Compound & Space group & Case & observed & Theory & Remark & Result \\
\hline
NaLiAg2In4S8 & C2, No. 5 & +4.5% biaxial strain parallel to (001) & - & HSE06@PBE & - & calculated direct band gap 1.938 eV \\
L12 La3In & Pm-3m & - & - & PET-OMat-S (machine-learned potential) & - & lowest zone-centre optic mode frequency (negative when imaginary) 41.17 cm⁻¹ \\
In2PSb & P-4m2, No. 115 & - & - & PET-OMAD-S (machine-learned potential) & - & formation energy -0.10 eV per atom \\
RbTlBi2O4 & C2, No. 5 & +2% [100] uniaxial strain, lateral dimensions fixed & - & DFT-PBE & doubtful: the k-points may have missed a band edge, or a crossing of bands & average electron effective mass 0.67 m_e \\
BaSb2 & P21/m & +1.2% uniaxial strain along [001] & - & PET-MAD-S 1.6 (machine-learned potential) & doubtful: it relaxed to a cell whose proportions differ from the given one's by over 8% & E_strained − E_unstrained 0.435 meV atom⁻¹; σ (uniaxial, tension positive) 0.318 GPa \\
Sr2TiSnO6 & I4/m, No. 87 & - & - & DFT (r2SCAN) & - & mean atomic volume 12.6 Å3/atom \\
Fe2IrNi5 & I4/mmm, No. 139 & - & - & DFT-PBE & - & calculated band gap Eg 0.00 eV \\
NiHgF3 & Pm-3m, No. 221 & AFM, alternating (110) planes & - & DFT (LDA) & - & electronic density of states near the Fermi level (within about 0.4 eV) 0.484 states/eV per atom; maximum local spin moment 1.431 μB; energy with respect to the ferromagnetically initialized state -205.8 meV per Ni atom \\
SnGeSi6 & P-42m, No. 111 & - & - & DFT (LDA) & - & mean atomic volume 21.5 Å3/atom \\
AgCoO2 & P6_3mc, No. 186 & - & - & DFT-PBE & - & crystal density 7.506 g/cm3; mean distance to the closest neighbouring atom 2.111 Å; a-axis lattice constant 2.849 Å; lattice parameter c 12.52 Å; closest interatomic contact involving silver 2.705 Å \\
orthorhombic tridymite (SiO2) & C222_1, No. 20 & uniaxial [100] strain of +2.4% & - & DFT-PBE & - & distance from Si to its farthest first-shell neighbor 1.625 Å \\
cubic BaTiO3 & Pm-3m & - & volume = 12.86 Å³/atom (diffraction) & DFT (LDA) & - & mean atomic volume 12.3 Å3/atom \\